Y<sub>2</sub>PdAl<sub>6</sub> (P-3m1, trigonal) by PET-MAD-S 1.6 (machine-learned potential) => volume 18.9 Å³/atom
In<sub>2</sub>Ga<sub>4</sub>AlP<sub>7</sub> (Imm2, orthorhombic), ε_[100] = -1%, uniaxial by GFN1-xTB (tight binding) => volume 23.0 Å³/atom
ordered Sn<sub>0.5</sub>Ge<sub>0.25</sub>Si<sub>0.25</sub> (P-6m2, hexagonal) by DFT (PBEsol) => volume 27.7 Å³/atom
MgNbCu<sub>4</sub> (F-43m, cubic) by PET-MAD-S 1.6 (machine-learned potential) => volume 13.6 Å³/atom
strontium sulphide (R3m, rhombohedral) by DFT (r2SCAN) => volume 27.8 Å³/atom; vs experiment: SrS (Fm-3m): volume 27.27 Å³/atom (diffraction)
Ga<sub>4</sub>AlBN<sub>6</sub> (R3, rhombohedral), at 8 gigapascals by DFT (r2SCAN) => volume 9.8 Å³/atom
Rh<sub>3</sub>As<sub>2</sub> (P-4m2, tetragonal) by hybrid DFT (HSE06) => volume 15.1 Å³/atom
Ti<sub>2</sub>As (I4/mmm, tetragonal) by MS-B86bl => volume 16.0 Å³/atom